compound  space group  case  experiment  functional  remark  calculated Eg^dir [eV]
(110)-oriented chalcopyrite AgInS2 surface  I-42d, No. 122  slab thickness = 6.2 Å  bulk AgInS2 (tetragonal chalcopyrite, I-42d): band gap 1.87 eV  PBEsol+D3(BJ)  -  1.489
Rb3BrI2  P4/mmm, No. 123  -  -  DFT-PBEsol  -  3.533
HfO2  P42/nmc  (100) surface, 10.8 Å film  bulk HfO2 (monoclinic, P21/c): smallest direct gap 5.61 eV (powder, 300 K, diffuse reflectance)  DFT-HSE06  doubtful: the cells may differ in a second way, such as a distortion that only some of them made, so their differences needn't come from the stated change  5.484
W3S5Te  Cm, No. 8  isolated sheet, 2 layers thick  -  DFT (LDA)  -  1.110